First-principles data

When wurtzite indium antimonide is calculated with PET-OMAD-S (machine-learned potential), the average volume per atom is 34.6 Å^3/atom. As measured, InSb (F-43m) has a volume of 34.12 Å³/atom (diffraction).
When calcium magnesium nitride (space group P-3m1) is calculated with GGA-PBEsol, the lattice parameter along the a axis is 3.525 Å, the unit cell dimension c is 6.038 Å, the crystal density is 2.982 g/cc and the mean nearest-neighbor separation is 2.208 Å. As measured, it has a = 3.54, c = 6.091 Å.
We ran r²SCAN on Mg3ZnO4 (space group Pm-3m) (-1% biaxial strain in the (001) plane) and found that its electron effective mass is 0.31 m_e.
When AuGa2 (space group Fm-3m) is calculated with r²SCAN, the average volume per atom is 18.9 Å^3/atom. When it is measured, the volume is 18.57 Å³/atom (diffraction).
We ran LDA on alpha-NiS (space group P63/mmc) (-0.8% uniaxial strain along [1-100]) and found that its DOS within ~0.2 eV of EF is 0.597 states/eV per atom, its strain energy is 0.255 meV atom⁻¹ and its axial stress under uniaxial loading (tensile positive) is -0.758 GPa.
When Ta2RuCu (space group P4mm) is calculated with GGA-PBEsol, the elastic constant C13 is 192.2 GPa, the elastic constant C33 is 324.8 GPa, the elastic constant C44 is 116.0 GPa, the free-carrier plasma energy averaged over all directions is 3.923 eV, the Drude plasma frequency for light polarized in the basal plane is 4.144 eV and the ωp ∥ c is 3.436 eV.
When YAg (space group Pm-3m) is calculated with LDA, the bulk modulus K is 82 GPa. When it is measured, the bulk modulus is 70.1 GPa (single crystal, from measured single-crystal elastic constants).
When Mo (space group Im-3m) (+0.8% biaxial strain in the (001) plane) is calculated with GGA-PBEsol, the ρab (phonon-limited, 300 K) is 5.581 μΩ-cm, the phonon-limited resistivity along the c axis at 300 K is 5.527 μΩ-cm, the electron-phonon interaction constant lambda is 0.439 and the mean free path le of conduction electrons at 300 K is 12.31 nm. Experimentally, unstrained Mo (Im-3m) has a resistivity of 5 μΩ cm (bulk), a resistivity of 5.17 μΩ cm (273 K) and an electron–phonon coupling constant of 0.41 (by McMillan's formula, inverted McMillan formula from Tc and the Debye temperature).
When TaW2N3 (space group P-62m) is calculated with r²SCAN, the elastic constant C44 is 145.4 GPa, the νH is 0.282, the isotropic aggregate VP is 6.412 km s⁻¹, the shear sound speed (polycrystalline) is 3.531 km s⁻¹ and the Debye temperature derived from elastic moduli is 537.3 K.
We ran GGA-PBEsol on YZnSn (space group P63mc) (constrained to the YAuSn lattice) and found that its out-of-plane (c-axis) ρλ product is 12.73 10⁻¹⁶ Ω m².
We ran GGA-PBE on Ti2CN (space group R-3m) (on the lattice of Hf2CN) and found that its calculated band gap is 0.00 eV.
When alpha-diplatinum silicide (under an applied pressure of 1.5 GPa) is calculated with GGA-PBE, the DOS within ~0.2 eV of EF is 0.247 states/eV per atom and the ⟨vF⟩ is 10.52 10⁵ m/s.